Simulation summary

At the DFT-LDA level, K2CaC2O6 in R-3m (-1% biaxial strain in the (0001) plane) shows a volume of 12.8 Å³ per atom. When unstrained K2CaC2O6 (R-3m) is measured, the volume is 13.76 Å³/atom (diffraction).

At the PET-OMAD-S (machine-learned potential) level, Ni$_2$AuCoSi$_4$ in Pm, monoclinic ((001) biaxial strain, ε = -2%) shows an energy relative to the unstrained cell of 8.550 meV/atom and a mean in-plane stress, positive in tension of -5.532 GPa.

According to r²SCAN, AlGa$_2$SbAs$_2$ in P3m1, trigonal has a lattice constant a of 4.130 Å, a lattice constant c of 10.13 Å, a density of 4.861 g/cm³ and a mean distance to the nearest neighbour of 2.488 Å.

According to GGA-PBEsol, In$_2$CaP$_2$ in P6$_3$/mmc, hexagonal (lattice fixed to that of SrIn$_2$P$_2$) has a hole mass (harmonic mean over directions) of 0.080 m_e.

According to HSE06@PBE, bismuth selenoiodide in Pnma, orthorhombic has a calculated band gap of 2.18 eV. In experiments on BiSeI (Pnma), the optical gap is 1.28 eV (optical absorption).

At the r²SCAN level, Al$_2$AsSb in R3m, rhombohedral (-2% uniaxial deformation along [11$\bar{2}$0]) shows a lattice constant a of 4.190 Å, a lattice constant c of 20.67 Å, a density of 4.027 g/cm³, a mean distance to the nearest neighbour of 2.510 Å, a shortest distance from Al to its first shell of neighbours of 2.463 Å and a longest distance from Al to its first shell of neighbours of 2.666 Å.

According to GGA-PBEsol, Ru$_4$Ge$_3$Si in R3, rhombohedral has an energy of formation of -0.40 eV per atom.

At the DFT-LDA level, rock salt germanium selenide in Fm$\bar{3}$m, cubic shows an energy relative to the Pnma structure of -16.28 meV/atom, a shear modulus (Hill average) of 53.95 GPa, a Young's modulus (Hill average) of 128.8 GPa, a Poisson's ratio (Hill average) of 0.194, a longitudinal speed of sound in a polycrystal of 4.872 km/s and a transverse speed of sound in a polycrystal of 3.001 km/s.